C₂Mo₃N₂Ti (#156)
functional: DFT-r2SCAN
remark: doubtful: it includes the strain energy of another functional's geometry
energy of formation: -0.51 eV per atom

ordered Sn₀.₅Ge₀.₅O₂ (#65)
functional: LAK
remark: doubtful: it includes the strain energy of another functional's geometry
energy of formation: -1.91 eV per atom

manganese iron germanide Mn₂FeGe (#40)
functional: DFT-PBE
energy of formation: -0.07 eV per atom

scandium gallium sulfide ScGaS₃ (#156)
functional: PBE+D3(BJ)
energy of formation: -1.41 eV per atom

fluorite-type CoSi₂
functional: DFT (LDA)
remark: doubtful: it includes the strain energy of another functional's geometry
energy of formation: -0.51 eV per atom
experimental value: formation enthalpy = -0.341 eV/atom (powder, 298 K, Knudsen effusion mass spectrometry)

potassium indium sulfide KInS₂ (#122)
functional: DFT-PBEsol
energy of formation: -0.94 eV per atom

ordered InGa₀.₅Al₀.₅Se₂S (#1)
functional: PET-OMat-S (machine-learned potential)
energy of formation: -0.54 eV per atom

Mg3ZnGe2Si2N8 (P1)
functional: PET-MAD-S 1.6+D3(BJ) (machine-learned potential)
energy of formation: -1.04 eV per atom

InN₆Si₂YZn₂ (#1)
functional: revPBE
energy of formation: -0.76 eV per atom

ordered In₀.₆Ga₀.₄P₀.₄As₀.₆ (#160)
functional: DFT-PBEsol
energy of formation: -0.22 eV per atom

C49 HfSi₂
functional: vdW-DF
remark: doubtful: it includes the strain energy of another functional's geometry
energy of formation: -0.37 eV per atom

titanium vanadium nitride TiVN₂ (#123)
functional: DFT (LDA)
remark: doubtful: it includes the strain energy of another functional's geometry
energy of formation: -1.77 eV per atom

ordered Al₂Mg₀.₅Zn₀.₅O₄ (#216)
functional: r2SCAN+D3(BJ)
remark: doubtful: it includes the strain energy of another functional's geometry
energy of formation: -3.08 eV per atom

P₂SiZn (#160)
functional: DFT-PBE
remark: doubtful: it includes the strain energy of another functional's geometry
energy of formation: -0.19 eV per atom
experimental value: P2SiZn (I-42d): formation enthalpy = -123.9 kJ/mol

AsNb₂P₂Ta (#8)
functional: DFT-r2SCAN
remark: doubtful: it includes the strain energy of another functional's geometry
energy of formation: -0.95 eV per atom

V₂Mn intermetallic (#164)
functional: SevenNet-l3i5 (machine-learned potential)
energy of formation: -0.14 eV per atom